Simulation summary

| crystal | space group | system | method | remark | result | expt. |
|---|---|---|---|---|---|---|
| LiCdF3 | Pm-3m | - | DFT (PBE) | - | Voigt-Reuss-Hill Poisson ratio ν$_{VRH}$ 0.300; speed of sound (longitudinal, polycrystalline) 5.022 km s⁻¹; shear sound speed (polycrystalline) 2.684 km s⁻¹; Debye temperature from elastic constants 407.9 K | - |
| Co$_{3}$Ir | Cmc2$_{1}$, #36 | +0.8% biaxial strain in the (001) plane | DFT (PBE) | - | density of states within about 0.2 eV of the Fermi energy 1.118 states/eV per atom; DOS spin polarization near E$_{F}$ -24.78 %; largest local spin magnetic moment μ$_{spin}$ 1.760 μB; E$_{strained}$ − E$_{unstrained}$ 1.771 meV per atom; half-trace of the in-plane stress tensor (compression negative) 3.366 GPa | - |
| Cr$_{6}$PSb$_{5}$ | R32, #155 | - | r2SCAN meta-GGA | doubtful: it includes the strain energy of another functional's geometry | formation energy per atom -0.1 eV atom⁻¹ | - |
| GeSi$_{7}$C$_{8}$ | P3m1, #156 | - | HSE06@PBE | - | computed electronic band gap 2.8 eV | - |
| Al$_{3}$In$_{2}$PAs$_{4}$ | Cm, #8 | - | MACE-MPA-0 (machine-learned potential) | - | V/N 25 Å3/atom | - |
| Co$_{3}$Mn | P4/mmm, #123 | +2% biaxial strain in the (001) plane, other dimensions held | DFT (PBEsol) | - | density of states within about 0.2 eV of the Fermi energy 1.033 states/eV per atom; average v$_{F}$ 2.140 10⁵ m/s; DOS spin polarization near E$_{F}$ -54.17 %; largest local spin magnetic moment μ$_{spin}$ 3.064 μB; E$_{strained}$ − E$_{unstrained}$ 10.97 meV per atom; half-trace of the in-plane stress tensor (compression negative) 7.946 GPa | unstrained Co0.75Mn0.25 (alloy, Fm-3m): ordered moment = 0.6 μB (for Co, average moment) |
| PbGeCl6 | P312 | - | revPBE | doubtful | harmonic mean of the directional hole effective masses 4.325 m_e | - |
| Hf2CoPt2Si4 | Imm2 | - | DFT (PBEsol) | - | V/N 17 Å3/atom | - |
| tetragonal lanthanum oxychloride | - | +1.5% biaxial strain in the (001) plane | CHGNet 0.3.0+D3(BJ) (machine-learned potential) | - | E$_{strained}$ − E$_{unstrained}$ 1.962 meV per atom; half-trace of the in-plane stress tensor (compression negative) 1.084 GPa | - |
| FeLaS$_{3}$ | Pm$\bar{3}$m, #221 | - | HSE03 | - | largest local spin magnetic moment μ$_{spin}$ 3.806 μB | - |
| SnNiCuIn | F$\bar{4}$3m, #216 | - | DFT (PBEsol) | - | V/N 17 Å3/atom | - |
| Ba$_{2}$Cs$_{2}$Cl$_{3}$Br$_{3}$ | Pmm2, #25 | - | PET-MAD-S 1.6+D3(BJ) (machine-learned potential) | - | lowest zone-center optical phonon frequency (negative if imaginary) -37.71 1/cm | - |